compound; symmetry; case; measured; method; remark; result
Pb₄Te₂SeS; Cm, #8; -; -; DFT (PBEsol); -; formation energy per atom -0.3 eV/atom
Ba3RuCrO7; I4mm; -; -; PBE+U; -; highest spin magnetic moment among all atomic sites 2.800 μ_B
L12-ordered CuAu₃; -; -; -; PBEsol+D3(BJ); doubtful; DOS within ~0.2 eV of E_F 0.236 states/eV per atom
Pt₂Si; P6₃/mmc, #194; -; -; r2SCAN meta-GGA; -; DOS within ~0.2 eV of E_F 0.377 states/eV per atom
NiCoGe₄; P4/nmm, #129; -; -; MACE-MPA-0 (machine-learned potential); -; atomic volume 16 Å³ per atom
orthorhombic WP₂; -; -1% biaxial strain in the (100) plane; -; DFT (PBE); -; "longest center-to-vertex distance in the P coordination polyhedron 2.155 Å; out-of-plane strain normal to (100) 0.653 %"
NiPdCoMn; Pmmm, #47; -3% biaxial strain in the (100) plane, other dimensions held; -; DFT (PBE); -; "DOS within ~0.2 eV of E_F 1.100 states/eV per atom; ⟨v_F⟩ 2.603 10⁵ m/s; highest spin magnetic moment among all atomic sites 3.194 μ_B; average in-plane stress (σ_xx + σ_yy)/2 (tensile > 0) -12.29 GPa"
HfSeS; P-3m1, #164; -3% biaxial strain in the (0001) plane; -; PET-OMat-S+D3(BJ) (machine-learned potential); -; atomic volume 22 Å³ per atom
SiO₂; Pna2₁, #33; -; SiO2 (P42/mnm): optical gap 8.75 eV (single crystal, 290 K, optical absorption threshold); HSE06@PBE; -; theoretical direct band gap 7.445 eV
NaCuSe; P4/nmm; -; volume 19.11 Å³/atom (diffraction); r2SCAN meta-GGA; -; atomic volume 19 Å³ per atom
CuO; -; ultrathin sheet; -; DFT-LDA; -; DOS within ~0.2 eV of E_F 0.433 states/eV per atom
MnFeNi6; P4/mmm; -3.6% biaxial strain in the (001) plane; -; DFT (PBEsol); -; magnetic moment per atom 1.2 μB/atom
Cs2Tl2Br3Cl3; Fmm2; +1.6% uniaxial strain along [010], other dimensions held; -; r2SCAN0; -; theoretical band gap 2.3 eV
Ga2Al2SbPAs2; Aem2; -; -; GFN1-xTB (tight binding); -; atomic volume 23 Å³ per atom
ordered W₀.₅Mo₀.₅Se₂; -; ultrathin sheet, -2% biaxial strain in its plane; -; GFN1-xTB (tight binding); -; lowest zone-center optical phonon frequency (negative if imaginary) 92.42 cm^-1
Mn2HgS3; P3m1; -; -; MACE-MPA-0 (machine-learned potential); -; elastic stiffness coefficient c44 9.22 GPa
Ti₅NbHf₂Si₈; Pmm2, #25; -1.2% biaxial strain in the (010) plane; -; DFT (PBEsol); -; "DOS within ~0.4 eV of E_F 0.586 states/eV per atom; strain-induced change in total energy 2.310 meV/atom; average in-plane stress (σ_xx + σ_yy)/2 (tensile > 0) -1.828 GPa"
PbSnSi₆; R3m, #160; -; -; PW91; -; theoretical band gap 0.0 eV
Cu₅Co; P4/mmm, #123; -; -; MACE-MPA-0 (machine-learned potential); -; bulk modulus B_0 138 GPa
CrLiNBr; P-6m2, #187; at 4 GPa; -; PBE+D3(BJ); -; "DOS within ~0.2 eV of E_F 0.459 states/eV per atom; near-E_F spin polarization 82.99 %; highest spin magnetic moment among all atomic sites 2.094 μ_B"
β-NaFeO2-type MgSiN₂; -; on the lattice of MnSiN2; -; r2SCAN meta-GGA; -; effective mass of electrons 0.36 m0
Ga₅InAs₆; Pmm2, #25; +4.5% shear strain between [001] and [100]; -; DFT (PBEsol); -; "strain-induced change in total energy 7.384 meV/atom; τ 2.220 GPa"
Cr₂AgK₃O₈; P-3m1, #164; -; -; PET-OMat-S+D3(BJ) (machine-learned potential); -; "elastic stiffness coefficient c44 8.35 GPa; Poisson's ratio (Voigt–Reuss–Hill average) 0.345; polycrystalline P-wave velocity 3.927 km s⁻¹; isotropic aggregate V_S 1.910 km s⁻¹; θ_D^el 253.6 K"
BiTlBr₄; Cmmm, #65; -; -; GW (G0W0@PBE); -; theoretical direct band gap 2.251 eV
ordered In₀.₅Ga₀.₅S; P-3m1, #164; +0.75% biaxial strain in the (0001) plane; -; PET-OMAD-S+D3(BJ) (machine-learned potential); -; "strain-induced change in total energy 0.888 meV/atom; average in-plane stress (σ_xx + σ_yy)/2 (tensile > 0) 0.836 GPa"
ZnSnTe₂; R-3m, #166; -; -; DFT (PBE); -; "DOS within ~0.2 eV of E_F 0.319 states/eV per atom; ⟨v_F⟩ 7.569 10⁵ m/s"
Ga₂InAlO₆; R3, #146; -; -; DFT (PBEsol); -; atomic volume 10 Å³ per atom
Ni3Sn4; C2/m; +1% uniaxial strain along [010]; -; DFT (PBE); -; "DOS within ~0.2 eV of E_F 0.449 states/eV per atom; strain-induced change in total energy 0.540 meV/atom; uniaxial stress σ (positive in tension) 0.963 GPa"
Ta3AlC2; P63/mmc; -; -; LAK; -; DOS within ~0.4 eV of E_F 0.166 states/eV per atom
Ge₂Si; Pm, #6; -; -; GFN1-xTB (tight binding); -; theoretical band gap 0.2 eV
ordered In₀.₅Al₀.₅Sb; P-4m2, #115; -; -; HSE06 hybrid DFT; -; theoretical direct band gap 1.299 eV
Fe₃Ge; Pm-3m, #221; -; ordered moment 2.2 μB (for Fe, magnetization and Mossbauer spectroscopy); BLYP; -; "DOS within ~0.2 eV of E_F 0.789 states/eV per atom; ⟨v_F⟩ 3.094 10⁵ m/s; near-E_F spin polarization -7.67 %; highest spin magnetic moment among all atomic sites 2.452 μ_B"